LDA (VWN) gives a (010)-oriented InI surface (space group Cmcm) (6.2 Å film) (remark: doubtful: it includes the strain energy of another functional's geometry) a surface energy σ of 0.2 J m⁻². GGA-PBEsol gives an atomically thin sheet of ordered Hf0.75Ti0.25Se2 an ionization energy of 5.3 eV. GGA-PBE gives F_C in alpha-Ta2C (1 in 9) a near-Fermi-level density of states (DOS, window half-width ≈ 0.4 eV) of 0.381 states/eV per atom. HSE06@PBE predicts that a (010)-oriented TaNbO5 surface (space group P21/m) (5.7 Å film) has a calculated energy gap of 4.4 eV. Measurements on Fe (Im-3m) find a work function of 4.67 eV ((001) face). r2SCAN meta-GGA gives a (001)-oriented Fe surface (space group Fm-3m) (13.6 Å film) (remark: doubtful) a vacuum work function of 5.0 eV. GGA-PBEsol gives a (001)-oriented TiGe2O6 surface (space group C2) (17.3 Å film) an EA of 4.8 eV. rev-vdW-DF2 gives AlGa2Nb3N8 (space group Pm) a cell volume per atom of 14 A^3/atom. DFT-LDA gives Fe_Cu in θ-CuGa2 (1 in 8) a ΔE_sub of -0.3 eV. GGA-PBEsol predicts that Hf_W in NbWCN (space group P3m1) (1 in 9) (remark: doubtful: it includes the strain energy of another functional's geometry) has a ΔE_sub of -2.3 eV. RPBE predicts that Mn2CdSi (space group P4/mmm) (remark: doubtful: it includes the strain energy of another functional's geometry) has a heat of formation of 0.0 eV/atom. r²SCAN+rVV10+SOC gives the (001) surface of MnP-type PdSi (space group Pnma) (9.1 Å film) a vacuum work function of 4.8 eV. LAK predicts that an atomically thin sheet of Bi3Sb3Se8S has an EA of 4.7 eV. rigid-ion Morse (force field) predicts that a (11-20)-oriented ordered Mg0.5Zn0.5O surface (space group P3m1) (6.6 Å film) has a surface energy σ of 1.3 J m⁻². MS2 predicts that a neutral Te vacancy (3-fold site) in SnSb2Te4 (space group R-3m) (28-atom cell, from the pure elements) (remark: doubtful: it includes the strain energy of another functional's geometry) has a defect formation enthalpy ΔHf of 1.7 eV. GGA-PBEsol predicts that V_Ta× in TaSiC2 (space group P3m1) (36-atom cell, from the pure elements) has a defect formation enthalpy ΔHf of 3.1 eV. Experiment gives ScAlO3 (Pnma) a = 5.232, b = 7.205, c = 4.937 Å (283 K, diffraction, on the paper's own axes) and a density of 4.28 g/cm³ (perovskite). GGA-PBEsol gives ScAlO3 perovskite (space group Pnma) a unit-cell edge length a of 5.226 angstrom, a lattice constant b of 7.209 angstrom, a unit cell dimension c of 4.925 angstrom, a density of 4.294 g/cc, a mean nearest-neighbour (NN) spacing of 1.926 angstrom and a shortest nearest-neighbor distance of 1.885 angstrom.